Formula	Space group	System	expt.	Functional	Result
infinite-layer LaNiO2	-	-	a = 3.958, c = 3.363 Å (infinite-layer tetragonal, 300 K, powder XRD)	PBEsol	lattice constant a 3.882 Å; lattice constant c 3.357 Å; density 7.538 g/cm³; mean distance to the nearest neighbour 2.097 Å
CsCr5Se8	C2/m, No. 12	at 2 GPa	-	TASK	net magnetic moment 1.07 μB per atom